Computed values

rock-salt LiI
functional: LDA
remark: without LO-TO splitting
highest phonon wavenumber at q = 0 (without LO–TO splitting): 169 1/cm
experiment: LiI (Fm-3m): highest zone-centre phonon 144 cm⁻¹ (film, far-infrared transmission)

monoclinic NbI3 (C2/c, #15)
functional: r²SCAN+rVV10
remark: has imaginary modes; without LO-TO splitting
highest phonon wavenumber at q = 0 (without LO–TO splitting): 197 1/cm